r2SCAN+D3(BJ) gives rhombohedral Mg2YSbO6 in R-3, #148 a lowest zone-center optical phonon frequency (negative if imaginary) of 168.6 cm⁻¹, a ⟨ε_∞⟩ of 3.330, an orientationally averaged refractive index in the long-wavelength limit of 1.825 and a refractive index difference n_e − n_o of 0.007.
r2SCAN meta-GGA gives tetragonal ScInN2 in I41/amd, #141 a formation energy per atom of -1.04 eV atom⁻¹.
r2SCAN meta-GGA gives hexagonal MoN in P63/mmc, #194 an electrical resistivity at 300 K of 18.3 μΩ cm.
PET-MAD-S 1.6 (machine-learned potential) gives NiAs-type ScTe in P63/mmc, #194 (+1.5% uniaxial strain along [11-20]) a lowest zone-center optical phonon frequency (negative if imaginary) of 117.3 cm⁻¹.
r2SCAN meta-GGA predicts that trigonal MgYCu2Ga2 in P-3m1, #164 (on the lattice of MgYIr2Ga2) has a DOS within ~0.2 eV of E_F of 0.476 states/eV per atom, a ħω_p (directional average) of 5.611 eV, an ω_p (basal plane) of 5.653 eV, an ω_p ∥ c of 5.526 eV, a ρ_0λ averaged over transport directions of 10.77 10⁻¹⁶ Ω m² and an in-plane ρ_0 × λ (⊥ c) of 11.03 10⁻¹⁶ Ω m².
r2SCAN meta-GGA gives tetragonal Ag5Cu3 in P4/mmm, #123 (remark: without LO-TO splitting) a highest optical phonon frequency at Γ of 221 cm⁻¹.
DFT (PBEsol) predicts that BaAg2Si2 in I4/mmm has a lowest zone-center optical phonon frequency (negative if imaginary) of 73.00 cm⁻¹.
HSE06 hybrid DFT gives ZrMnAu4 in C2/m a lowest zone-center optical phonon frequency (negative if imaginary) of 67.41 cm⁻¹.
r2SCAN meta-GGA gives Ba3Sc2Cu2O5S2 in I4/mmm (-1.5% uniaxial strain along [001]) an ε(0) of 21.7.
DFT (PBEsol) gives hexagonal PtPd3 in P-6m2, #187 (on the lattice of PtAu3) an electrical resistivity at 300 K of 32.8 μΩ cm.
r2SCAN+D3(BJ)-ATM predicts that tetragonal TiSnO4 in I41md, #109 has a ⟨ε_∞⟩ of 5.354, an orientationally averaged refractive index in the long-wavelength limit of 2.314 and a refractive index difference n_e − n_o of 0.149.
HSE06 hybrid DFT gives trigonal Sn6SiC in P3m1, #156 (+1.5% biaxial strain in the (0001) plane, other dimensions held) a DOS within ~0.2 eV of E_F of 0.183 states/eV per atom, a strain energy per atom of 4.658 meV/atom and an average of the two in-plane principal stresses (tension taken as positive) of 1.720 GPa.
RS-DDH gives rhombohedral Ca2LaNbO6 in R3, #146 (at 4 GPa) a theoretical min. direct gap of 6.132 eV.
r2SCAN meta-GGA predicts that cubic InVO4 in F-43m, #216 has a volume per atom of 26.3 Å³/atom. In the lab, InVO4 (Cmcm) shows a volume of 13.53 Å³/atom (diffraction).
HSE06 hybrid DFT gives monoclinic MgZn3S2Te2 in C2, #5 (-1.6% uniaxial strain along [100]) a unit-cell edge length a of 12.77 Å, a cell length b of 5.893 Å, a c lattice constant of 5.885 Å, a ρ_calc of 4.512 g/cm³, an average nearest-neighbor distance ⟨d_NN⟩ of 2.448 Å and a shortest Te–X distance (X in the first shell) of 2.635 Å.
DFT (PBEsol) predicts that delta-WN in P-6m2, #187 (+2% biaxial strain in the (10-10) plane, other dimensions held) has a DOS within ~0.2 eV of E_F of 0.530 states/eV per atom, an average Fermi velocity of 6.956 10⁵ m/s, a strain energy per atom of 23.95 meV/atom and an average of the two in-plane principal stresses (tension taken as positive) of 18.04 GPa.
B3PW91 gives trigonal BaMg2AsBi in P3m1, #156 a theoretical min. direct gap of 1.516 eV.
HSE06 hybrid DFT gives rhombohedral Ga3AlBP5 in R3m, #160 (-0.75% uniaxial strain along [11-20]) (remark: without LO-TO splitting) a highest optical phonon frequency at Γ of 727 cm⁻¹.
HSE12s gives hexagonal SrZnSi in P63/mmc, #194 a lowest zone-center optical phonon frequency (negative if imaginary) of 90.40 cm⁻¹.
HSE06 hybrid DFT predicts that tetragonal Ti4RhCu3 in P4mm, #99 has a theoretical band gap of 0.00 eV.
HSE06 hybrid DFT predicts that hexagonal CdLaSn in P63/mmc, #194 has a theoretical band gap of 0.00 eV.
AM05 gives Cd2SeS in P-4m2 (4 + 4 superlattice) a volume per atom of 26.8 Å³/atom.
DFT (PBEsol) predicts that rhombohedral Ni3Zn3Si in R-3m, #166 (on the lattice of Ni3Zn3Ga) (remark: doubtful) has a DOS within ~0.2 eV of E_F of 0.500 states/eV per atom.
DFT (PBEsol) gives orthorhombic ScMo5 in Cmmm, #65 a lowest zone-center optical phonon frequency (negative if imaginary) of 179.1 cm⁻¹, an electron-phonon coupling parameter of 0.278 and an electron mean free path at 300 K of 12.20 nm.
HSEsol gives PtAg3 in Pm-3m (+3% uniaxial strain along [111], other dimensions held) (remark: doubtful: differences from other cells or methods may come from unequal k-meshes, smearings or other settings) a lowest zone-center optical phonon frequency (negative if imaginary) of 106.6 cm⁻¹.
optB88-vdW predicts that cubic Sn3PbTe4 in Pm-3m, #221 has a volume per atom of 34.9 Å³/atom.
HSE06 hybrid DFT gives Ag8Al in I4/mmm a formation energy per atom of -0.03 eV atom⁻¹.
MACE-MPA-0 (machine-learned potential) predicts that MgCu2SiSTe3 in Cm has a volume per atom of 26.1 Å³/atom.
DFT (PBEsol) gives monoclinic Ba2Er2O5 in C2/m, #12 (+1.5% biaxial strain in the (010) plane) a first-shell O bond distance (max.) of 3.098 Å and a lattice strain perpendicular to the (010) planes of -1.655 %.
DFT (PBEsol) predicts that tetragonal LiCuGa2Se4 in I-42m, #121 has a volume per atom of 22.0 Å³/atom.
DFT (PBEsol) gives tetragonal SnGeS4 in I-4, #82 (+4.5% biaxial strain in the (100) plane) a lowest zone-center optical phonon frequency (negative if imaginary) of 63.54 cm⁻¹.
r2SCAN meta-GGA predicts that AlO in Imm2 has a unit-cell edge length a of 2.952 Å, a cell length b of 8.292 Å, a c lattice constant of 4.762 Å, a ρ_calc of 2.449 g/cm³, an average nearest-neighbor distance ⟨d_NN⟩ of 1.807 Å and a mean Al–neighbor distance (3 nearest neighbors) of 1.812 Å.